We ran PET-MAD-S 1.6 (machine-learned potential) on Ga$_4$AlP$_3$As$_2$ (R3m) and found that its mean atomic volume is 21.3 Å3/atom.

When InAl3P2As2 (P-4m2) (+2% uniaxial strain along [110], other dimensions held) is calculated with DFT (r2SCAN), the strain energy per atom is 3.317 meV atom⁻¹ and the uniaxial normal stress (compression negative) is 2.333 GPa.

We ran DFT (r2SCAN) on alpha-Sr$_2$VO$_4$ (I4/mmm) (+3% (001) biaxial strain) and found that its total magnetic moment per atom is 0.14 μB per atom.

When LaLu$_2$In$_3$ (P4/mmm) is calculated with PBEsol+SOC, the density of states N(E) averaged over approximately E$_F$ ± 0.2 eV is 0.589 states/eV per atom.

We ran DFT (r2SCAN) on MgCd$_4$S$_2$Se$_3$ (R3m) and found that its CBM effective mass is 0.14 m₀.

When HfIr$_5$Al$_4$ (P4/mmm) is calculated with DFT (LDA) (remark: doubtful: it includes the strain energy of another functional's geometry), the ΔH$_f$ is -0.97 eV/atom.

When LaCu$_2$BiO$_2$Te$_2$ (P4mm) is calculated with hybrid DFT (HSE06), the ΔH$_f$ is -1.32 eV/atom.

We ran hybrid DFT (HSE06) on hexagonal MnCoGe (P63/mmc) and found that its mean atomic volume is 13.3 Å3/atom.

When Mg2CdZnSe4 (P-4m2) (-2% biaxial strain in the (110) plane) is calculated with DFT-PBEsol (remark: without LO-TO splitting), the highest optical phonon frequency at Γ is 327 cm⁻¹.

When Cd$_2$ZnSSe$_2$ (Imm2) is calculated with DFT (r2SCAN), the wavenumber of the lowest-lying optical phonon at the Brillouin zone centre (negative if imaginary) is 42.64 cm⁻¹.

When VZn5 (P2/m) (on the lattice of ZrZn5) is calculated with DFT (r2SCAN), the mean NN distance is 2.680 Å and the average nearest-neighbor distance at the 12-coordinate V site is 2.793 Å.

When Sb2OSTe (C2/m) is calculated with BEEF-vdW, the mean atomic volume is 27.3 Å3/atom.

When BaY$_3$Pd (Pm$\bar{3}$m) is calculated with LAK, the density of states N(E) averaged over approximately E$_F$ ± 0.2 eV is 1.329 states/eV per atom.

We ran DFT (r2SCAN) on CsBiN (C2/m) (+2% biaxial strain in the (010) plane, other dimensions held) and found that its density of states N(E) averaged over approximately E$_F$ ± 0.2 eV is 0.590 states/eV per atom, its strain energy per atom is 2.376 meV atom⁻¹ and its average in-plane stress (σ$_{xx}$ + σ$_{yy}$)/2 (tensile > 0) is 0.480 GPa.

We ran rev-vdW-DF2 on CdI2-type HfSe$_2$ (+3.6% [1$\bar{1}$00]/[11$\bar{2}$0] shear strain) and found that its strain energy per atom is 4.786 meV atom⁻¹ and its shear stress σ$_s$ is 1.716 GPa.

We ran hybrid DFT (HSE06) on Ru$_2$Rh (C2/c) and found that its density of states N(E) averaged over approximately E$_F$ ± 0.2 eV is 0.670 states/eV per atom.

We ran HISS on La$_2$AsSe (P4/mmm) and found that its bulk elastic modulus is 76 GPa.

We ran DFT-PBEsol on HfAuAl (F$\bar{4}$3m) and found that its ΔH$_f$ is -0.54 eV/atom.

We ran DFT-PBEsol on NaAuTe (F-43m) and found that its mean atomic volume is 24.4 Å3/atom. In the lab, NaAuTe (P63/mmc) shows a volume of 25.54 Å³/atom (diffraction).

We ran LAK on KScSe$_2$ (R$\bar{3}$m) and found that its ΔH$_f$ is -1.82 eV/atom.

We ran DFT (r2SCAN) on Zr$_2$Au$_4$ZnAl (P$\bar{3}$m1) and found that its mean atomic volume is 18.4 Å3/atom.

We ran rigid-ion Morse (force field) on delafossite ScCuO$_2$ (R$\bar{3}$m) and found that its mean atomic volume is 12.7 Å3/atom. In the lab, it shows a volume of 12.75 Å³/atom (diffraction).

We ran r2SCAN+SOC on D022 NbNi$_3$ and found that its calculated band gap E$_g$ is 0.00 eV.

We ran SevenNet-0 (machine-learned potential) on LaNdIn$_2$O$_2$ (Imma) and found that its mean atomic volume is 23.2 Å3/atom.

When Cu$_3$Au$_2$Sn (C2/m) (-1% (010) biaxial strain) is calculated with DFT-PBEsol (remark: without LO-TO splitting), the highest optical phonon frequency at Γ is 195 cm⁻¹.

When CdHg2S3 (P1) is calculated with HSE06+D3(BJ) (remark: doubtful: it includes the strain energy of another functional's geometry), the mixing energy relative to HgS and CdS in the P3221 structure is 12.15 meV atom⁻¹.

When zirconium gold indium nitride (Zr4AuInN2) (P-6m2, #187) is calculated with hybrid DFT (HSE06), the mean atomic volume is 16.9 Å3/atom.

When CuZn2GaTe4 (I-42m) (-1.6% biaxial strain in the (100) plane) is calculated with hybrid DFT (HSE06), the mean atomic volume is 27.9 Å3/atom.

We ran SOGGA on CsNa$_2$Sb (Fm$\bar{3}$m) and found that its C$_{44}$ is 8.98 GPa, its Poisson's ratio (Voigt–Reuss–Hill average) is 0.262, its longitudinal wave speed c$_L$ in a polycrystal is 2.947 km s⁻¹, its transverse elastic wave velocity in the polycrystal is 1.673 km s⁻¹ and its elastic-constant Debye temperature T$_D$ is 175.3 K.

We ran DFT-PBEsol on InAl$_2$P$_3$ (I$\bar{4}$m2) (remark: without LO-TO splitting) and found that its highest optical phonon frequency at Γ is 428 cm⁻¹.

We ran DFT (r2SCAN) on Ti$_2$CoPtNi$_2$Zn$_2$ (C222) and found that its mass per unit volume is 9.674 g/cc, its mean NN distance is 2.574 Å, its unit-cell edge length a is 5.420 Å, its unit cell dimension b is 6.953 Å, its unit cell dimension c is 5.447 Å and its Pt–neighbour distance averaged over the 12 closest atoms is 2.650 Å.

We ran PET-OMat-S (machine-learned potential) on Ba2MgTeO6 (Fm-3m) and found that its polycrystalline shear modulus in the Voigt-Reuss-Hill approximation is 68.09 GPa, its modulus of elasticity (Hill average) is 169.3 GPa, its C$_{11}$ is 170.3 GPa, its C$_{12}$ is 79.47 GPa, its C$_{44}$ is 89.35 GPa and its Poisson's ratio (Voigt–Reuss–Hill average) is 0.243.